1. VS2IBr (P-1): r2SCAN+D3(BJ) volume 24.8 A^3/atom
2. Ta2WAl3 (R-3m): DFT (r2SCAN) N(E) within ~0.2 eV of E_F 0.561 states/eV per atom, directionally averaged bare plasma frequency 3.965 eV, Drude ħω_p (ab-plane component) 3.992 eV, bare c-axis plasma frequency ω_p,c 3.908 eV, ρ × λ (directional average) 13.73 10⁻¹⁶ Ω m², product of resistivity and electron mean free path in the ab plane 13.90 10⁻¹⁶ Ω m²
3. BaSe2S (P-421m), -2% uniaxial strain along [100]: hybrid DFT (HSE06) theoretical E_g 1.82 eV
4. AgAl3P2Te2 (P-4m2): DFT-PBEsol electron effective mass 0.40 mₑ
5. ordered Mg0.5Cd0.5Se (R3m), -1.2% uniaxial strain along [0001]: DFT-PBEsol volume 27.0 A^3/atom
6. SrNb2O6 (Pbam): MACE-MPA-0 (machine-learned potential) volume 13.9 A^3/atom [expt.: SrNb2O6 (P21/c): volume 13.18 Å³/atom (diffraction)]
7. Mg2AlTaO6 (Fm-3m): DFT (LDA) theoretical direct gap E_g,dir 1.559 eV
8. VMoN (P4/nmm), on the lattice of TaMoN: hybrid DFT (HSE06) N(E) within ~0.2 eV of E_F 0.459 states/eV per atom
9. Zr2RuRh (Fm-3m): PET-OMat-S (machine-learned potential) longitudinal wave speed c_L in a polycrystal 4.938 km s⁻¹, transverse acoustic velocity v_T in polycrystalline form 2.083 km s⁻¹, elastic Debye temperature θ_D 269.2 K
10. Mg2Ni3Si Laves phase: DFT-PBEsol stiffness matrix element C33 287.0 GPa, stiffness matrix element C44 70.05 GPa, Hill-averaged Poisson ratio 0.256, longitudinal wave speed c_L in a polycrystal 6.736 km s⁻¹, transverse acoustic velocity v_T in polycrystalline form 3.855 km s⁻¹, elastic Debye temperature θ_D 544.1 K
11. SrH2PbO2Cl2 (Cm): DFT-PBEsol formation enthalpy -1.70 eV atom⁻¹
12. RbBaF3 (R3c): DFT (r2SCAN) (remark: doubtful) reciprocal of the direction-averaged inverse hole effective mass 2.938 mₑ
13. alpha-GeTe (R3m), +3.6% shear strain between [11-20] and [1-100]: DFT (r2SCAN) lowest zone-center optical phonon frequency (negative if imaginary) 99.57 1/cm, isotropic average of the lattice thermal conductivity tensor at room temperature 3.310 W/m·K, κ_L perpendicular to c at room temperature 4.071 W/m·K, lattice contribution to the c-axis thermal conductivity at room temperature 1.787 W/m·K, average κ_L at room temperature (isotopically pure) 3.401 W/m·K [expt.: unstrained GeTe (R3m): thermal conductivity 4.4 W/(m K), thermal conductivity 7 W/(m K) (300 K)]
14. KNaLiAs (R3m): hybrid DFT (HSE06) theoretical E_g 0.54 eV
15. Na2MgSiSe4 (I-42m): MACE-MPA-0 (machine-learned potential) formation enthalpy -0.95 eV atom⁻¹
16. ferroelectric LiNbO3 (R3c), +1% biaxial strain in the (11-20) plane: WC (remark: without LO-TO splitting) highest-frequency Γ mode without LO–TO splitting 867 1/cm [expt.: unstrained LiNbO3 (R-3): highest zone-centre phonon 738 cm⁻¹ (powder, Raman scattering)]
17. CuAgP (F-43m): PET-MAD-S 1.6 (machine-learned potential) volume 16.0 A^3/atom
18. ordered GaP0.8Sb0.2 (R3m), at 1.5 GPa: hybrid DFT (HSE06) theoretical E_g 0.67 eV
19. HfTiMoNi (F-43m): hybrid DFT (HSE06) incompressibility 170 GPa
20. HfCuSi2 (P4/nmm), -1.2% biaxial strain in the (001) plane: WC N(E) within ~0.2 eV of E_F 0.370 states/eV per atom
21. W3MoS5Se3 (P3m1), +1.6% uniaxial strain along [11-20]: B3LYP theoretical direct gap E_g,dir 1.809 eV
22. Al4NPSb2 (Pm), on the lattice of Al4NPAs2: DFT-PBEsol N(E) within ~0.2 eV of E_F 0.132 states/eV per atom
23. TiNbGe (I4/mmm): DFT (LDA) N(E) within ~0.2 eV of E_F 0.585 states/eV per atom
24. V4TiO8 (C2/m): DFT (r2SCAN) (remark: not the ground state) formation enthalpy -2.75 eV atom⁻¹